DFT results

HfNb2Si3Ge3 (C2, #5) was studied in r2SCAN meta-GGA, where its calculated density equals 7.787 g/cm³, its mean nearest-neighbour (NN) spacing equals 2.638 Å, its cell parameter a equals 4.944 Å, its cell length b equals 8.514 Å, its unit-cell edge length c equals 6.753 Å and its β (conventional cell) equals 90.00 °.

Within r2SCAN meta-GGA, FeNi4Cu2 (C2/m, #12) is found to have a calculated density of 9.050 g/cm³, a mean nearest-neighbour (NN) spacing of 2.463 Å, a cell parameter a of 10.76 Å, a cell length b of 2.496 Å, a unit-cell edge length c of 6.124 Å and a β (conventional cell) of 111.3 °.

Ti3VCr2N2 (P-3m1, #164) was studied in r2SCAN meta-GGA (remark: doubtful), where its calculated density equals 5.388 g/cm³, its mean nearest-neighbour (NN) spacing equals 2.234 Å, its cell parameter a equals 2.930 Å, its unit-cell edge length c equals 27.07 Å and its average distance from the Cr site to its 12 nearest neighbors equals 2.852 Å.

Fe3N2 (I4/mmm) was studied in DFT (PBEsol), where its calculated density equals 7.402 g/cm³, its mean nearest-neighbour (NN) spacing equals 1.895 Å, its cell parameter a equals 2.763 Å, its unit-cell edge length c equals 11.49 Å and its average distance from the Fe site to the atoms in its nearest-neighbour shell equals 1.952 Å.

Pb4ZnSe2Te3 (I4mm) was studied in HSE06 hybrid DFT, where its calculated density equals 7.710 g/cm³, its mean nearest-neighbour (NN) spacing equals 2.912 Å, its cell parameter a equals 4.454 Å, its unit-cell edge length c equals 31.16 Å and its average distance from the Zn site to its 6 nearest neighbors equals 3.009 Å.

Within DFT (PBEsol), URh2Si2 (I4/mmm, #139) is found to have a calculated density of 10.58 g/cm³, a mean nearest-neighbour (NN) spacing of 2.494 Å, a cell parameter a of 3.960 Å, a unit-cell edge length c of 10.01 Å and an average distance from the Si site to its 5 nearest neighbors of 2.378 Å. In the lab, it shows a = 3.994, c = 9.993 Å (diffraction).

WNiRu (Cmmm, #65) was studied in r2SCAN meta-GGA, where its calculated density equals 14.26 g/cm³, its mean nearest-neighbour (NN) spacing equals 2.610 Å, its cell parameter a equals 3.758 Å, its cell length b equals 11.39 Å, its unit-cell edge length c equals 3.742 Å and its average distance from the Ru site to its 13 nearest neighbors equals 2.754 Å.

Within r2SCAN meta-GGA, Pb3Mn5S8 (P3m1, #156) (remark: not the ground state) is found to have a calculated density of 4.549 g/cm³, a mean nearest-neighbour (NN) spacing of 2.521 Å, a cell parameter a of 4.065 Å, a unit-cell edge length c of 29.41 Å and an average distance from the Mn site to its 4 nearest neighbors of 2.448 Å.

Within r2SCAN meta-GGA, Li9Mg2ZnO3 (P-3m1, #164) is found to have a calculated density of 1.880 g/cm³, a mean nearest-neighbour (NN) spacing of 2.174 Å, a cell parameter a of 5.727 Å, a unit-cell edge length c of 6.978 Å and an average distance from the Zn site to its 12 nearest neighbors of 2.803 Å.

Within r2SCAN meta-GGA, Lu2Ni4InSi3 (P-4m2, #115) is found to have a calculated density of 8.517 g/cm³, a mean nearest-neighbour (NN) spacing of 2.442 Å, a cell parameter a of 3.938 Å, a unit-cell edge length c of 9.854 Å and an average distance from the Lu site to its 17 nearest neighbors of 3.103 Å.

Within r2SCAN+D3(BJ), Ga2SSeTe (Pm, #6) is found to have a calculated density of 5.114 g/cm³, a mean nearest-neighbour (NN) spacing of 2.409 Å, a cell parameter a of 6.581 Å, a cell length b of 3.883 Å, a unit-cell edge length c of 9.885 Å and a β (conventional cell) of 103.6 °.

Within r2SCAN+rVV10, HfZrMoTe6 (P3m1) is found to have a calculated density of 7.267 g/cm³, a mean nearest-neighbour (NN) spacing of 2.840 Å, a cell parameter a of 3.845 Å, a unit-cell edge length c of 20.19 Å and an average distance from the Mo site to its 6 nearest neighbors of 2.780 Å.

Tl6WO12 (R-3, #148) was studied in HSE06 hybrid DFT, where its calculated density equals 10.37 g/cm³, its mean nearest-neighbour (NN) spacing equals 2.042 Å, its cell parameter a equals 9.735 Å, its unit-cell edge length c equals 9.378 Å and its average distance from the Tl site to its 7 nearest neighbors equals 2.359 Å.

Within r2SCAN meta-GGA, PtS (P63mc) is found to have a calculated density of 10.01 g/cm³, a mean nearest-neighbour (NN) spacing of 2.315 Å, a cell parameter a of 3.570 Å, a unit-cell edge length c of 6.829 Å and a shortest Pt nearest-neighbor distance of 2.315 Å. When PtS (cooperite, P42/mmc) is measured, the density is 10.254 g/cm³ (X-ray).

EuI3 (P63/m, #176) was studied in DFT (PBEsol), where its calculated density equals 5.958 g/cm³, its mean nearest-neighbour (NN) spacing equals 3.196 Å, its cell parameter a equals 8.844 Å, its unit-cell edge length c equals 4.384 Å and its average distance from the I site to its 11 nearest neighbors equals 3.707 Å.

Mn6FeAlO2 (Fm-3m, #225) was studied in r2SCAN meta-GGA, where its calculated density equals 5.910 g/cm³, its mean nearest-neighbour (NN) spacing equals 2.148 Å, its cell parameter a equals 7.934 Å and its average distance from the Al site to its 12 nearest neighbors equals 2.805 Å.

Within DFT (PBEsol), Zr2Nb3CrN6 (P3m1) (spins alternating (0001) planes) is found to have a calculated density of 7.834 g/cm³ and a mean nearest-neighbour (NN) spacing of 2.173 Å.

Within r2SCAN meta-GGA, LaPdSn4 (Cmcm, #63) is found to have a calculated density of 7.723 g/cm³, a mean nearest-neighbour (NN) spacing of 2.887 Å, a cell parameter a of 4.424 Å, a cell length b of 21.32 Å, a unit-cell edge length c of 6.568 Å and an average distance from the La site to its 17 nearest neighbors of 3.753 Å.

Within r2SCAN meta-GGA, Zr5In2Cd (I4/mmm, #139) is found to have a calculated density of 7.499 g/cm³, a mean nearest-neighbour (NN) spacing of 3.137 Å, a cell parameter a of 4.470 Å, a unit-cell edge length c of 17.69 Å and an average distance from the Cd site to its 12 nearest neighbors of 3.157 Å.

Within r2SCAN meta-GGA, Pd4CuAu (C2/m, #12) is found to have a calculated density of 12.74 g/cm³, a mean nearest-neighbour (NN) spacing of 2.706 Å, a cell parameter a of 8.751 Å, a cell length b of 3.938 Å, a unit-cell edge length c of 5.496 Å and a β (conventional cell) of 109.3 °.

MgBeCd4Se6 (P3m1, #156) was studied in r2SCAN meta-GGA, where its calculated density equals 4.986 g/cm³, its mean nearest-neighbour (NN) spacing equals 2.537 Å, its cell parameter a equals 4.203 Å, its unit-cell edge length c equals 20.82 Å and its average distance from the Cd site to its 4 nearest neighbors equals 2.631 Å.

NbO (P4/nmm, #129) was studied in r2SCAN meta-GGA, where its calculated density equals 7.779 g/cm³, its mean nearest-neighbour (NN) spacing equals 2.172 Å, its cell parameter a equals 2.861 Å, its unit-cell edge length c equals 5.682 Å and its average distance from the Nb site to its 6 nearest neighbors equals 2.330 Å. Measurements on NbO (Pm-3m) find a density of 7.3 g/cm³ (X-ray).

MgHfPtZn (P4/nmm, #129) was studied in r2SCAN meta-GGA, where its calculated density equals 11.21 g/cm³ and its mean nearest-neighbour (NN) spacing equals 2.780 Å.

Mg3WCu12 (P4/mmm, #123) was studied in r2SCAN meta-GGA, where its calculated density equals 8.162 g/cm³, its mean nearest-neighbour (NN) spacing equals 2.601 Å, its cell parameter a equals 3.816 Å, its unit-cell edge length c equals 14.24 Å and its average distance from the Cu site to its 12 nearest neighbors equals 2.639 Å.

PdFe8Pt3 (P2/m, #10) was studied in DFT (PBEsol), where its calculated density equals 12.37 g/cm³, its mean nearest-neighbour (NN) spacing equals 2.584 Å, its cell parameter a equals 5.236 Å, its cell length b equals 3.697 Å, its unit-cell edge length c equals 8.285 Å and its β (conventional cell) equals 107.7 °.

Al2B4SbAs5 (Cm, #8) was studied in r2SCAN meta-GGA, where its calculated density equals 4.744 g/cm³, its mean nearest-neighbour (NN) spacing equals 2.161 Å, its cell parameter a equals 13.43 Å, its cell length b equals 3.582 Å, its unit-cell edge length c equals 8.985 Å and its β (conventional cell) equals 106.0 °.

Within DFT (PBEsol), NbCo4Ag5 (P4/mmm, #123) is found to have a calculated density of 10.05 g/cm³, a mean nearest-neighbour (NN) spacing of 2.674 Å, a cell parameter a of 2.674 Å, a unit-cell edge length c of 20.05 Å and an average distance from the Ag site to the atoms in its nearest-neighbour shell of 2.685 Å.

VFeCoAu (Pmmm, #47) was studied in DFT (PBEsol) (remark: doubtful), where its calculated density equals 12.06 g/cm³, its mean nearest-neighbour (NN) spacing equals 2.560 Å, its cell parameter a equals 3.528 Å, its cell length b equals 3.711 Å, its unit-cell edge length c equals 3.815 Å and its average distance from the Au site to its 12 nearest neighbors equals 2.607 Å.

LaInHgSe3 (Cmcm, #63) was studied in DFT (PBEsol), where its calculated density equals 6.836 g/cm³, its mean nearest-neighbour (NN) spacing equals 2.796 Å, its cell parameter a equals 4.314 Å, its cell length b equals 13.91 Å, its unit-cell edge length c equals 11.19 Å and its average distance from the Se site to the atoms in its nearest-neighbour shell equals 2.891 Å.

La4Fe4AlGa (C2, #5) was studied in DFT (PBEsol), where its calculated density equals 7.346 g/cm³, its mean nearest-neighbour (NN) spacing equals 2.569 Å, its cell parameter a equals 9.297 Å, its cell length b equals 5.646 Å, its unit-cell edge length c equals 7.797 Å and its β (conventional cell) equals 104.7 °.

Mo2HfSe6 (C2/m, #12) was studied in r2SCAN+rVV10, where its calculated density equals 6.911 g/cm³, its mean nearest-neighbour (NN) spacing equals 2.557 Å, its cell parameter a equals 14.49 Å, its cell length b equals 3.445 Å, its unit-cell edge length c equals 8.733 Å and its β (conventional cell) equals 111.5 °.

HCl (Pm-3m, #221) (P = 1.5 GPa) was studied in r2SCAN+rVV10, where its calculated density equals 2.477 g/cm³, its mean nearest-neighbour (NN) spacing equals 2.513 Å and its shortest H nearest-neighbor distance equals 2.513 Å. Measurements on HCl (cubic, Fm-3m) at ambient pressure find a density of 1.48 g/cm³ (98.36 K).